Relaxed structures from a DFT study of Fe on Hf's site in HfO2 (Pca21)

They can include metastable forms and reference structures, such as a clean host or a free molecule. Learned potentials proposed many of the starting structures, and made any amorphous part.

A periodic cell (FeHf31O64, charge -1, atomic moments summing to 4.8 μB), relaxed in r2SCAN with forces of up to 0.20 eV/Å left:
96
Lattice="10.4923 0 0 5.2462 -10.0601 0 5.2462 0 -10.1175" pbc="T T T"
Hf 15.901 -8.887 -10.116
Hf 13.279 -6.206 -10.104
Hf 18.55 -6.234 -10.099
Hf 15.917 -3.864 -10.107
Hf 10.663 -3.846 -10.113
Fe 10.732 -8.745 -10.011
O 14.53 -9.872 -8.86
O 19.788 -9.846 -8.901
O 11.904 -0.191 -8.861
O 11.915 -5.211 -8.839
O 17.163 -5.225 -8.845
O 9.293 -4.837 -8.845
O 14.538 -4.84 -8.84
O 6.682 -0.205 -8.812
O 11.209 -7.873 -8.266
O 16.448 -7.889 -8.307
O 8.571 -7.182 -8.279
O 13.826 -7.206 -8.305
O 5.953 -2.857 -8.305
O 11.206 -2.853 -8.309
O 8.579 -2.178 -8.304
O 13.829 -2.162 -8.298
Hf 12.939 -8.892 -7.587
Hf 18.211 -8.894 -7.614
Hf 10.32 -6.191 -7.568
Hf 15.571 -6.209 -7.579
Hf 7.695 -3.852 -7.58
Hf 12.951 -3.845 -7.573
Hf 10.317 -1.174 -7.596
Hf 5.084 -1.135 -7.626
O 9.088 -9.862 -6.34
O 14.331 -9.875 -6.336
O 6.445 -5.217 -6.313
O 11.698 -5.209 -6.307
O 9.068 -4.844 -6.312
O 14.32 -4.843 -6.313
O 6.456 -0.187 -6.311
O 11.715 -0.196 -6.335
O 7.178 -7.891 -5.79
O 12.42 -7.889 -5.763
O 9.797 -7.198 -5.76
O 15.037 -7.207 -5.779
O 7.17 -2.86 -5.772
O 12.415 -2.855 -5.768
O 4.548 -2.168 -5.784
O 9.797 -2.176 -5.792
Hf 15.927 -8.894 -5.071
Hf 8.055 -1.177 -5.053
Hf 13.304 -1.17 -5.061
Hf 10.669 -8.887 -5.048
Hf 8.041 -6.215 -5.042
Hf 13.296 -6.207 -5.04
Hf 5.417 -3.847 -5.047
Hf 10.667 -3.844 -5.032
O 9.286 -9.88 -3.799
O 14.543 -9.869 -3.821
O 6.674 -5.214 -3.783
O 11.919 -5.216 -3.784
O 9.296 -4.855 -3.787
O 14.546 -4.854 -3.78
O 6.669 -0.197 -3.79
O 11.909 -0.19 -3.797
O 5.952 -7.878 -3.281
O 3.323 -2.183 -3.256
O 8.583 -2.196 -3.28
O 11.185 -7.89 -3.246
O 8.566 -7.211 -3.235
O 13.817 -7.207 -3.235
O 5.947 -2.855 -3.244
O 11.194 -2.858 -3.23
Hf 7.655 -8.89 -2.494
Hf 12.944 -8.901 -2.522
Hf 5.078 -6.232 -2.501
Hf 10.316 -6.213 -2.519
Hf 12.939 -3.857 -2.511
Hf 7.701 -3.849 -2.521
Hf 5.063 -1.175 -2.522
Hf 10.318 -1.141 -2.486
O 14.212 -9.99 -1.354
O 9.062 -9.869 -1.266
O 6.443 -5.216 -1.253
O 11.697 -5.228 -1.258
O 3.828 -4.869 -1.251
O 9.068 -4.85 -1.259
O 6.403 -0.179 -1.262
O 1.206 -0.19 -1.248
O 7.169 -7.869 -0.72
O 12.411 -7.897 -0.712
O 4.549 -7.255 -0.698
O 9.788 -7.2 -0.712
O 1.923 -2.866 -0.711
O 7.156 -2.851 -0.728
O 4.523 -2.18 -0.725
O 9.786 -2.205 -0.715
Hf 8.053 -1.162 -0.003
Hf 2.757 -1.148 -0.001

A periodic cell (FeHf31O64, charge +1, atomic moments summing to 2.9 μB), relaxed in r2SCAN with forces of up to 0.16 eV/Å left:
96
Lattice="10.4923 0 0 5.2462 -10.0601 0 5.2462 0 -10.1175" pbc="T T T"
Hf 15.901 -8.877 -10.1
Hf 13.302 -6.158 -10.068
Hf 10.673 -3.879 -10.11
Hf 8.044 -1.206 -10.09
Hf 18.486 -6.235 -10.038
Fe 10.911 -8.784 -9.921
O 19.941 -9.814 -9.019
O 14.579 -9.881 -8.854
O 6.709 -0.085 -8.879
O 11.916 -5.203 -8.813
O 17.167 -5.2 -8.836
O 9.291 -4.818 -8.832
O 14.54 -4.826 -8.836
O 11.975 -0.139 -8.843
O 11.227 -2.825 -8.352
O 11.202 -7.874 -8.349
O 16.465 -7.841 -8.328
O 8.592 -7.17 -8.269
O 13.835 -7.186 -8.287
O 5.99 -2.806 -8.348
O 8.583 -2.145 -8.302
O 13.846 -2.119 -8.298
Hf 13.018 -8.873 -7.553
Hf 18.205 -8.841 -7.576
Hf 7.7 -3.833 -7.561
Hf 12.952 -3.813 -7.555
Hf 10.364 -1.167 -7.576
Hf 5.096 -1.131 -7.636
Hf 15.573 -6.188 -7.548
Hf 10.31 -6.14 -7.542
O 9.096 -9.857 -6.389
O 6.48 -0.173 -6.358
O 14.35 -9.867 -6.336
O 6.443 -5.194 -6.308
O 11.688 -5.179 -6.294
O 9.067 -4.845 -6.311
O 14.309 -4.835 -6.303
O 11.717 -0.173 -6.305
O 7.161 -7.875 -5.789
O 12.395 -7.859 -5.814
O 9.782 -7.203 -5.778
O 15.029 -7.208 -5.77
O 7.154 -2.847 -5.784
O 12.397 -2.827 -5.785
O 4.542 -2.151 -5.805
O 9.789 -2.178 -5.816
Hf 10.662 -8.892 -5.066
Hf 8.052 -1.174 -5.062
Hf 13.298 -1.159 -5.063
Hf 15.916 -8.889 -5.041
Hf 8.038 -6.21 -5.034
Hf 13.284 -6.196 -5.033
Hf 5.404 -3.82 -5.048
Hf 10.66 -3.822 -5.006
O 9.271 -9.869 -3.814
O 14.533 -9.878 -3.838
O 6.651 -5.225 -3.777
O 11.923 -5.218 -3.772
O 9.29 -4.876 -3.788
O 14.545 -4.852 -3.776
O 6.649 -0.203 -3.81
O 11.909 -0.211 -3.739
O 5.965 -7.881 -3.26
O 11.18 -7.88 -3.282
O 3.332 -2.21 -3.293
O 8.599 -2.233 -3.325
O 8.544 -7.215 -3.216
O 13.846 -7.22 -3.23
O 5.954 -2.862 -3.244
O 11.203 -2.87 -3.219
Hf 5.103 -6.209 -2.563
Hf 7.655 -8.897 -2.499
Hf 12.919 -8.904 -2.54
Hf 10.314 -6.215 -2.521
Hf 7.706 -3.856 -2.534
Hf 12.943 -3.87 -2.51
Hf 5.042 -1.187 -2.535
Hf 10.266 -1.151 -2.487
O 8.83 -0.047 -1.437
O 8.973 -9.944 -1.273
O 9.066 -4.85 -1.253
O 6.316 -0.168 -1.251
O 6.449 -5.29 -1.232
O 11.679 -5.224 -1.24
O 3.831 -5.031 -1.232
O 1.016 -0.02 -1.189
O 4.499 -2.253 -0.755
O 12.425 -7.881 -0.73
O 9.737 -7.233 -0.733
O 7.147 -2.874 -0.748
O 1.906 -2.837 -0.749
O 9.77 -2.214 -0.725
O 7.193 -7.952 -0.567
O 4.674 -7.549 -0.598
Hf 10.658 -3.851 -0.003
Hf 8.018 -1.187 -0.019

A periodic cell (FeHf31O64, charge +3, atomic moments summing to 1 μB), relaxed in r2SCAN with forces of up to 0.22 eV/Å left:
96
Lattice="10.4923 0 0 5.2462 -10.0601 0 5.2462 0 -10.1175" pbc="T T T"
Hf 15.954 -8.88 -10.07
Hf 13.301 -6.235 -10.097
Hf 10.697 -3.925 -10.102
Hf 13.248 -1.263 -10.064
Hf 18.472 -6.194 -10.026
Hf 8.164 -1.316 -9.976
Fe 10.781 -8.696 -9.809
O 6.691 -0.088 -9.057
O 19.911 -9.734 -8.926
O 14.527 -4.853 -8.865
O 14.637 -9.919 -8.839
O 11.911 -5.25 -8.838
O 17.136 -5.177 -8.84
O 9.275 -4.811 -8.841
O 12.005 -0.158 -8.794
O 16.491 -7.835 -8.356
O 6.032 -2.781 -8.381
O 11.26 -2.838 -8.355
O 11.215 -7.889 -8.255
O 13.858 -7.228 -8.331
O 13.879 -2.152 -8.33
O 8.557 -7.124 -8.219
O 8.649 -2.174 -8.205
Hf 13.031 -8.916 -7.605
Hf 15.578 -6.188 -7.56
Hf 12.963 -3.856 -7.575
Hf 5.107 -1.129 -7.646
Hf 18.23 -8.829 -7.535
Hf 10.309 -6.145 -7.548
Hf 7.692 -3.855 -7.541
Hf 10.428 -1.183 -7.503
O 9.112 -9.868 -6.357
O 6.504 -0.191 -6.425
O 14.363 -9.869 -6.331
O 6.461 -5.195 -6.319
O 11.729 -5.207 -6.319
O 9.105 -4.824 -6.315
O 14.33 -4.848 -6.323
O 11.735 -0.162 -6.218
O 7.166 -7.874 -5.755
O 12.43 -7.901 -5.81
O 9.793 -7.194 -5.779
O 15.045 -7.213 -5.782
O 7.164 -2.853 -5.773
O 12.413 -2.826 -5.823
O 4.551 -2.146 -5.825
O 9.824 -2.159 -5.731
Hf 10.672 -8.896 -5.113
Hf 8.05 -6.19 -5.063
Hf 13.296 -6.218 -5.064
Hf 10.691 -3.864 -5.057
Hf 5.409 -3.806 -5.051
Hf 8.048 -1.164 -5.093
Hf 15.905 -8.868 -4.995
Hf 13.311 -1.174 -5.035
O 14.514 -9.895 -3.798
O 9.286 -9.847 -3.801
O 6.655 -5.224 -3.791
O 11.936 -5.242 -3.783
O 14.548 -4.854 -3.8
O 9.299 -4.847 -3.792
O 6.636 -0.203 -3.846
O 11.928 -0.229 -3.578
O 6.003 -7.858 -3.252
O 11.205 -7.87 -3.307
O 8.593 -7.18 -3.265
O 11.237 -2.91 -3.277
O 3.375 -2.237 -3.313
O 8.574 -2.218 -3.296
O 13.881 -7.231 -3.243
O 5.966 -2.869 -3.23
Hf 12.869 -8.849 -2.621
Hf 5.114 -6.182 -2.597
Hf 10.256 -1.316 -2.609
Hf 7.752 -8.808 -2.538
Hf 10.339 -6.183 -2.533
Hf 7.704 -3.89 -2.532
Hf 12.974 -3.889 -2.523
Hf 5.041 -1.196 -2.529
O 8.872 -10.031 -1.274
O 14.183 -9.944 -1.293
O 9.076 -4.889 -1.258
O 6.422 -0.174 -1.263
O 15.627 -9.735 -1.221
O 6.462 -5.324 -1.248
O 11.683 -5.187 -1.237
O 3.839 -5.001 -1.249
O 12.445 -7.846 -0.77
O 9.707 -7.325 -0.796
O 1.877 -2.75 -0.814
O 9.752 -2.187 -0.773
O 7.172 -2.911 -0.727
O 4.555 -2.272 -0.733
O 7.063 -8.052 -0.624
O 4.604 -7.372 -0.436
Hf 10.651 -3.833 -0.002

A periodic cell (FeHf31O64, charge +3, atomic moments summing to 4.6 μB), relaxed in r2SCAN with forces of up to 0.15 eV/Å left:
96
Lattice="10.4923 0 0 5.2462 -10.0601 0 5.2462 0 -10.1175" pbc="T T T"
Hf 15.904 -8.869 -10.087
Hf 13.308 -6.168 -10.056
Hf 10.679 -3.88 -10.092
Hf 15.91 -3.85 -10.104
Hf 8.057 -1.225 -10.064
Hf 18.489 -6.243 -10.023
Fe 10.914 -8.787 -9.923
O 19.946 -9.807 -9.021
O 6.715 -0.09 -8.883
O 14.588 -9.884 -8.848
O 11.924 -5.207 -8.809
O 17.172 -5.201 -8.831
O 9.299 -4.825 -8.826
O 14.547 -4.826 -8.829
O 11.979 -0.142 -8.834
O 11.215 -7.877 -8.347
O 16.484 -7.835 -8.331
O 8.605 -7.174 -8.266
O 13.857 -7.191 -8.283
O 6.012 -2.8 -8.349
O 11.248 -2.823 -8.349
O 8.61 -2.159 -8.298
O 13.867 -2.127 -8.3
Hf 13.026 -8.879 -7.56
Hf 18.22 -8.848 -7.577
Hf 7.716 -3.841 -7.561
Hf 12.969 -3.82 -7.559
Hf 10.381 -1.164 -7.575
Hf 5.114 -1.121 -7.647
Hf 15.589 -6.182 -7.548
Hf 10.328 -6.15 -7.546
O 9.112 -9.859 -6.389
O 6.493 -0.178 -6.357
O 14.364 -9.868 -6.335
O 6.463 -5.194 -6.305
O 11.71 -5.187 -6.295
O 9.088 -4.84 -6.307
O 14.327 -4.832 -6.299
O 11.731 -0.177 -6.299
O 7.159 -7.87 -5.792
O 12.397 -7.858 -5.812
O 9.783 -7.207 -5.778
O 15.029 -7.212 -5.768
O 7.159 -2.843 -5.779
O 12.398 -2.824 -5.787
O 4.543 -2.158 -5.806
O 9.792 -2.183 -5.804
Hf 10.666 -8.9 -5.085
Hf 15.92 -8.896 -5.059
Hf 8.045 -6.205 -5.056
Hf 13.289 -6.191 -5.056
Hf 5.412 -3.83 -5.063
Hf 8.054 -1.16 -5.08
Hf 13.302 -1.15 -5.08
Hf 10.667 -3.843 -5.035
O 9.276 -9.869 -3.809
O 14.536 -9.868 -3.83
O 6.659 -5.23 -3.772
O 11.93 -5.223 -3.766
O 9.296 -4.868 -3.78
O 14.552 -4.851 -3.769
O 6.651 -0.208 -3.807
O 11.916 -0.215 -3.731
O 5.972 -7.863 -3.262
O 11.183 -7.866 -3.286
O 5.962 -2.846 -3.251
O 3.332 -2.235 -3.302
O 8.608 -2.245 -3.32
O 8.549 -7.235 -3.23
O 13.862 -7.241 -3.237
O 11.213 -2.849 -3.232
Hf 7.656 -8.921 -2.474
Hf 12.912 -8.93 -2.523
Hf 5.114 -6.182 -2.544
Hf 10.319 -6.192 -2.503
Hf 7.708 -3.888 -2.514
Hf 12.958 -3.909 -2.49
Hf 5.045 -1.163 -2.521
Hf 10.272 -1.12 -2.473
O 8.819 -0.063 -1.431
O 8.963 -9.966 -1.266
O 6.231 -10.046 -1.191
O 6.456 -5.282 -1.227
O 11.682 -5.217 -1.237
O 3.832 -5.039 -1.227
O 9.072 -4.854 -1.246
O 6.309 -0.161 -1.245
O 7.149 -2.871 -0.753
O 1.903 -2.829 -0.763
O 4.501 -2.267 -0.763
O 12.43 -7.876 -0.74
O 9.74 -7.239 -0.745
O 9.773 -2.222 -0.734
O 7.199 -7.948 -0.565
O 4.68 -7.554 -0.602
Hf 8.014 -1.195 -0.001

A periodic cell (FeHf31O64, charge +4), relaxed in r2SCAN with forces of up to 0.50 eV/Å left:
96
Lattice="10.4923 0 0 5.2462 -10.0601 0 5.2462 0 -10.1175" pbc="T T T"
Hf 15.918 -8.879 -10.075
Hf 10.636 -3.938 -10.111
Hf 13.341 -6.152 -10.046
Hf 18.433 -6.197 -10.034
Hf 13.103 -1.372 -10.027
Hf 8.099 -1.237 -10.038
O 19.93 -9.673 -9.804
O 6.654 -0.132 -8.926
O 14.594 -9.894 -8.806
O 11.899 -5.207 -8.819
O 17.149 -5.205 -8.83
O 9.281 -4.871 -8.818
O 14.522 -4.805 -8.829
O 12.018 -0.096 -8.79
O 11.2 -7.919 -8.456
O 8.611 -7.259 -8.352
O 11.282 -2.756 -8.421
O 16.441 -7.81 -8.319
O 13.835 -7.182 -8.265
O 6.007 -2.868 -8.327
O 8.619 -2.185 -8.287
O 13.886 -2.092 -8.28
Hf 12.98 -8.894 -7.596
Hf 10.331 -6.221 -7.566
Hf 12.934 -3.836 -7.556
Hf 15.546 -6.173 -7.524
Hf 7.72 -3.868 -7.538
Hf 5.17 -1.278 -7.488
Hf 10.36 -1.178 -7.505
Hf 18.085 -8.759 -7.449
O 9.107 -9.883 -6.567
O 6.467 -5.202 -6.3
O 11.7 -5.188 -6.319
O 9.101 -4.865 -6.313
O 14.315 -4.817 -6.297
O 6.497 -0.186 -6.338
O 14.31 -9.853 -6.245
O 11.671 -0.142 -6.234
O 12.349 -7.835 -5.873
O 9.73 -7.244 -5.823
O 7.145 -2.831 -5.786
O 12.377 -2.809 -5.82
O 4.553 -2.152 -5.758
O 9.771 -2.181 -5.762
O 7.102 -7.868 -5.694
O 15.016 -7.193 -5.732
Hf 10.671 -8.89 -5.1
Hf 13.268 -6.199 -5.051
Hf 13.265 -1.157 -5.069
Hf 8.053 -6.19 -5.028
Hf 5.412 -3.854 -5.029
Hf 10.664 -3.859 -5.038
Hf 8.035 -1.18 -5.01
Hf 15.837 -8.884 -4.942
O 9.249 -9.852 -3.871
O 6.635 -5.229 -3.786
O 11.913 -5.212 -3.774
O 9.274 -4.848 -3.787
O 14.519 -4.828 -3.777
O 6.623 -0.187 -3.795
O 11.895 -0.233 -3.703
O 14.5 -9.889 -3.619
O 11.21 -7.865 -3.302
O 3.326 -2.192 -3.306
O 5.989 -7.874 -3.206
O 8.588 -7.196 -3.233
O 13.849 -7.234 -3.244
O 5.971 -2.865 -3.239
O 11.205 -2.881 -3.242
O 8.584 -2.198 -3.215
Hf 7.726 -8.885 -2.551
Hf 5.103 -6.18 -2.599
Hf 12.847 -8.839 -2.533
Hf 10.326 -6.189 -2.5
Hf 7.705 -3.895 -2.534
Hf 12.96 -3.861 -2.512
Hf 10.309 -1.275 -2.466
Hf 5.033 -1.201 -2.55
O 8.993 -9.941 -1.26
O 6.233 -9.958 -1.241
O 6.459 -5.348 -1.236
O 11.698 -5.186 -1.237
O 3.833 -5.029 -1.229
O 9.092 -4.842 -1.249
O 6.379 -0.219 -1.233
O 14.171 -9.929 -1.014
O 12.419 -7.86 -0.75
O 1.849 -2.758 -0.782
O 4.503 -2.282 -0.772
O 4.801 -7.473 -0.726
O 9.79 -7.221 -0.721
O 7.124 -2.987 -0.739
O 9.71 -2.184 -0.697
O 7.293 -7.947 -0.591
Fe 5.742 -8.685 -0.054
Hf 10.657 -3.839 0.001

A periodic cell (FeHf31O64, charge -2, atomic moments summing to 3.9 μB), relaxed in r2SCAN with forces of up to 0.15 eV/Å left:
96
Lattice="10.4923 0 0 5.2462 -10.0601 0 5.2462 0 -10.1175" pbc="T T T"
Hf 15.915 -3.883 -10.113
Fe 10.617 -8.684 -9.917
O 14.515 -9.885 -8.882
O 19.727 -9.889 -8.876
O 11.896 -5.239 -8.856
O 14.525 -4.853 -8.852
O 9.268 -4.834 -8.86
O 11.881 -0.212 -8.887
O 17.143 -5.243 -8.849
O 6.655 -0.217 -8.842
O 16.44 -7.908 -8.31
O 8.571 -7.198 -8.293
O 13.822 -7.223 -8.321
O 5.943 -2.874 -8.304
O 11.199 -2.872 -8.313
O 8.572 -2.189 -8.294
O 13.825 -2.192 -8.306
O 11.204 -7.879 -8.067
Hf 12.918 -8.906 -7.601
Hf 18.202 -8.913 -7.634
Hf 10.304 -6.19 -7.557
Hf 15.566 -6.22 -7.594
Hf 7.685 -3.863 -7.593
Hf 12.946 -3.868 -7.593
Hf 10.304 -1.182 -7.617
Hf 5.081 -1.143 -7.641
O 14.335 -9.886 -6.355
O 11.718 -0.206 -6.373
O 9.093 -9.865 -6.343
O 6.439 -5.225 -6.324
O 11.699 -5.22 -6.311
O 14.317 -4.852 -6.328
O 9.061 -4.848 -6.316
O 6.457 -0.209 -6.32
O 7.18 -7.897 -5.806
O 15.041 -7.207 -5.789
O 7.169 -2.869 -5.778
O 12.416 -2.866 -5.777
O 4.545 -2.177 -5.789
O 9.802 -2.181 -5.795
O 12.453 -7.93 -5.695
O 9.799 -7.181 -5.716
Hf 10.677 -8.889 -5.06
Hf 15.926 -8.907 -5.099
Hf 5.417 -3.856 -5.057
Hf 8.054 -1.182 -5.068
Hf 13.303 -1.172 -5.072
Hf 8.032 -6.228 -5.039
Hf 13.3 -6.218 -5.039
Hf 10.667 -3.851 -5.035
O 11.899 -0.17 -3.862
O 9.295 -9.898 -3.816
O 14.544 -9.873 -3.839
O 6.682 -5.207 -3.795
O 11.92 -5.222 -3.792
O 9.3 -4.861 -3.794
O 14.547 -4.862 -3.795
O 6.673 -0.207 -3.798
O 5.949 -7.883 -3.297
O 5.947 -2.857 -3.253
O 3.325 -2.189 -3.263
O 8.586 -2.211 -3.3
O 11.183 -7.91 -3.233
O 8.567 -7.216 -3.234
O 13.817 -7.208 -3.236
O 11.2 -2.867 -3.238
Hf 7.644 -8.906 -2.488
Hf 12.954 -8.912 -2.532
Hf 5.072 -6.242 -2.495
Hf 10.314 -6.229 -2.529
Hf 7.704 -3.855 -2.529
Hf 12.942 -3.86 -2.513
Hf 5.071 -1.169 -2.534
Hf 10.33 -1.149 -2.5
O 14.229 -10.016 -1.378
O 1.359 -0.377 -1.378
O 9.108 -9.844 -1.277
O 11.702 -5.251 -1.269
O 6.445 -5.207 -1.272
O 9.069 -4.86 -1.274
O 3.832 -4.827 -1.27
O 6.424 -0.192 -1.278
O 7.169 -7.873 -0.761
O 12.42 -7.918 -0.711
O 4.522 -7.167 -0.73
O 9.802 -7.193 -0.707
O 1.938 -2.927 -0.673
O 7.153 -2.859 -0.732
O 4.527 -2.172 -0.732
O 9.794 -2.215 -0.722
Hf 10.654 -8.901 -0.018
Hf 8.02 -6.236 -0.013
Hf 13.31 -6.227 -0.004
Hf 5.404 -3.858 -0.008
Hf 2.753 -1.151 -0.026
Hf 8.054 -1.172 -0.013

A periodic cell (FeHf31O64, charge -3, atomic moments summing to 3 μB), relaxed in r2SCAN with forces of up to 0.16 eV/Å left:
96
Lattice="10.4923 0 0 5.2462 -10.0601 0 5.2462 0 -10.1175" pbc="T T T"
Hf 13.222 -6.248 -10.09
Hf 15.907 -3.877 -10.101
Hf 13.306 -1.14 -10.115
Fe 10.88 -8.03 -9.726
O 14.514 -9.878 -8.873
O 9.256 -4.81 -8.874
O 11.851 -0.212 -8.888
O 19.669 -9.892 -8.844
O 11.918 -5.164 -8.823
O 17.141 -5.237 -8.849
O 14.534 -4.867 -8.844
O 6.694 -0.212 -8.804
O 16.424 -7.914 -8.301
O 8.538 -7.176 -8.274
O 13.777 -7.227 -8.288
O 5.947 -2.858 -8.302
O 11.204 -2.854 -8.305
O 8.579 -2.182 -8.288
O 13.842 -2.206 -8.311
O 11.159 -8.004 -7.797
Hf 5.085 -1.088 -7.669
Hf 18.215 -8.925 -7.648
Hf 10.314 -6.206 -7.582
Hf 15.568 -6.219 -7.594
Hf 7.689 -3.857 -7.601
Hf 12.962 -3.849 -7.574
Hf 10.311 -1.183 -7.619
Hf 12.944 -8.947 -7.545
O 11.735 -0.211 -6.381
O 9.11 -9.853 -6.327
O 14.357 -9.903 -6.337
O 6.441 -5.226 -6.327
O 11.712 -5.234 -6.3
O 9.072 -4.846 -6.329
O 14.331 -4.848 -6.328
O 6.48 -0.248 -6.284
O 7.186 -7.902 -5.802
O 15.044 -7.207 -5.794
O 7.18 -2.884 -5.766
O 12.418 -2.868 -5.76
O 4.547 -2.175 -5.802
O 9.807 -2.186 -5.787
O 9.802 -7.16 -5.679
O 12.499 -7.967 -5.614
Hf 10.689 -8.875 -5.073
Hf 15.937 -8.907 -5.1
Hf 5.419 -3.845 -5.065
Hf 13.317 -1.172 -5.078
Hf 8.044 -6.229 -5.043
Hf 13.293 -6.207 -5.044
Hf 10.666 -3.862 -5.034
Hf 8.058 -1.194 -5.044
O 11.901 -0.179 -3.88
O 9.3 -9.892 -3.814
O 14.55 -9.869 -3.837
O 6.681 -5.201 -3.795
O 11.915 -5.219 -3.781
O 9.295 -4.856 -3.789
O 14.541 -4.85 -3.809
O 6.678 -0.203 -3.777
O 5.954 -7.877 -3.329
O 13.808 -7.189 -3.254
O 5.94 -2.852 -3.255
O 3.325 -2.179 -3.264
O 8.584 -2.218 -3.291
O 11.17 -7.909 -3.212
O 8.567 -7.216 -3.243
O 11.188 -2.863 -3.23
Hf 7.649 -8.93 -2.527
Hf 12.96 -8.893 -2.522
Hf 5.068 -6.229 -2.532
Hf 10.294 -6.229 -2.511
Hf 7.699 -3.856 -2.514
Hf 12.929 -3.844 -2.51
Hf 5.076 -1.16 -2.524
Hf 10.329 -1.132 -2.473
O 14.188 -10.047 -1.4
O 1.372 -0.375 -1.394
O 9.103 -9.833 -1.275
O 6.42 -5.2 -1.259
O 11.694 -5.238 -1.264
O 9.05 -4.852 -1.262
O 3.828 -4.804 -1.281
O 6.407 -0.173 -1.271
O 7.196 -7.857 -0.852
O 4.452 -7.184 -0.85
O 12.401 -7.902 -0.701
O 9.791 -7.18 -0.684
O 1.934 -2.917 -0.669
O 7.146 -2.84 -0.734
O 4.521 -2.155 -0.723
O 9.795 -2.211 -0.711
Hf 10.643 -8.893 -0.017
Hf 13.323 -6.215 -0.012
Hf 5.402 -3.838 -0.003
Hf 2.731 -1.125 -0.023
